{"compound": "Y₅Si₃", "space_group": "P6₃/mcm, No. 193", "system": "In dopant on a Si site (InSi), substitution level 1/12", "method": "DFT-PBEsol", "lattice constant a [Å]": 8.408, "lattice constant c [Å]": 6.315, "mean distance from the doped site to its 11 nearest neighbours [Å]": 3.225, "change in volume per atom [%]": 1.467}
{"compound": "FeSi", "space_group": "P6₃/mmc, No. 194", "method": "DFT-PBE", "lattice constant a [Å]": 2.753, "lattice constant c [Å]": 7.035, "density [g/cm³]": 6.036, "mean distance to the nearest neighbour [Å]": 2.371, "shortest distance between two atoms [Å]": 2.371, "lab value": "FeSi (P213): density = 6.162 g/cm³ (X-ray)"}
{"compound": "Ti2TaVSi4", "space_group": "Pmm2", "method": "DFT-PBE", "lattice constant a [Å]": 3.518, "lattice constant b [Å]": 7.489, "lattice constant c [Å]": 4.432}
{"compound": "antifluorite Rb₂Te", "method": "DFT-r2SCAN", "lattice constant a [Å]": 8.555, "lab value": "a = 8.49 Å (powder)"}
{"compound": "t-Se", "method": "PBE+D3(BJ)", "lattice constant a [Å]": 4.039, "lattice constant c [Å]": 5.135, "density [g/cm³]": 5.422, "mean distance to the nearest neighbour [Å]": 2.445, "mean distance from Se to its 2 nearest neighbours [Å]": 2.445, "lab value": "a = 4.366, c = 4.954 Å (hexagonal A8), density = 4.82 g/cm³ (hexagonal-rhombohedral (grey, metallic))"}
{"compound": "PtAsCu₆", "space_group": "Fm3̄m, No. 225", "system": "Pd dopant on a Pt site (PdPt), substitution level 1/4", "method": "DFT-PBE", "lattice constant a [Å]": 7.485, "mean distance from the doped site to its 12 nearest neighbours [Å]": 2.649, "change in volume per atom [%]": -0.083}
{"compound": "ilmenite-type LiAsO3", "space_group": "R-3", "system": "P substituting for O, 1 in 24", "method": "DFT-r2SCAN", "remark": "doubtful: the cells may differ in a second way, such as a distortion that only some of them made, so their differences needn't come from the stated change", "lattice constant a [Å]": 4.915, "lattice constant c [Å]": 15.17, "mean distance from the doped site to its 3 nearest neighbours [Å]": 2.420, "change in volume per atom [%]": 7.119}
{"compound": "NbS", "space_group": "P6̄m2, No. 187", "method": "DFT-r2SCAN", "lattice constant a [Å]": 3.298, "lattice constant c [Å]": 3.312, "density [g/cm³]": 6.653, "mean distance to the nearest neighbour [Å]": 2.523, "shortest distance between two atoms [Å]": 2.523, "lab value": "a = 3.32, c = 3.23 Å (WC type, S-poor, in equilibrium with Nb, X-ray powder diffraction)"}
{"compound": "B₂Te₅", "space_group": "I4/m, No. 87", "method": "DFT-PBE", "lattice constant a [Å]": 7.981, "lattice constant c [Å]": 6.162, "density [g/cm³]": 5.582, "mean distance to the nearest neighbour [Å]": 2.399, "shortest distance between two atoms [Å]": 2.289}
{"compound": "G-phase Ti₆Ni₁₆Ge₇", "system": "Hf dopant on a Ti site (HfTi), substitution level 1/6", "method": "DFT-PBEsol", "lattice constant a [Å]": 11.29, "mean distance from the doped site to its 17 nearest neighbours [Å]": 2.936, "change in volume per atom [%]": 0.986}
{"compound": "GaS", "system": "In substituting for Ga in a sheet, 1 in 18", "method": "DFT-PBE", "lattice constant a [Å]": 3.660, "height between the outermost atoms [Å]": 4.814, "mean distance from the doped site to its 4 nearest neighbours [Å]": 2.547, "change in area per atom [%]": 0.767}
{"compound": "Pb2FeNbO6", "space_group": "Pmm2", "system": "N substituting for O (next to 2 Nb), 16.7% N", "method": "DFT-PBEsol", "remark": "not the ground state", "lattice constant a [Å]": 3.992, "lattice constant b [Å]": 7.676, "mean distance from the doped site to its 2 nearest neighbours [Å]": 2.026, "change in volume per atom [%]": -1.999}
{"compound": "GeSi3O8", "space_group": "Cmmm", "system": "P substituting for O (site 1 of 3), 1 in 16", "method": "DFT-PBEsol", "lattice constant a [Å]": 6.038, "lattice constant b [Å]": 6.374, "lattice constant c [Å]": 5.626, "mean distance from the doped site to its 3 nearest neighbours [Å]": 2.131, "change in volume per atom [%]": 8.387}
{"compound": "MnS", "space_group": "R3̄m, No. 166", "system": "Cu dopant on a Mn site (CuMn), substitution level 1/14", "method": "DFT-PBEsol", "lattice constant a [Å]": 3.555, "lattice constant c [Å]": 8.608, "mean distance from the doped site to its 6 nearest neighbours [Å]": 2.469, "change in volume per atom [%]": -1.384}
{"compound": "alpha-CdSO₄", "system": "Cu dopant on a Cd site (CuCd), substitution level 1/4", "method": "DFT-PBE", "lattice constant a [Å]": 6.451, "lattice constant b [Å]": 4.954, "lattice constant c [Å]": 4.968, "mean distance from the doped site to its 6 nearest neighbours [Å]": 2.281, "change in volume per atom [%]": 0.427}
{"compound": "ordered Ga₀.₅Al₁.₅O₃", "space_group": "R3, No. 146", "system": "Zn dopant on a Ga site (ZnGa), substitution level 1/4", "method": "DFT-PBEsol", "lattice constant a [Å]": 4.839, "lattice constant c [Å]": 13.14, "mean distance from the doped site to its 6 nearest neighbours [Å]": 2.062, "change in volume per atom [%]": 0.419}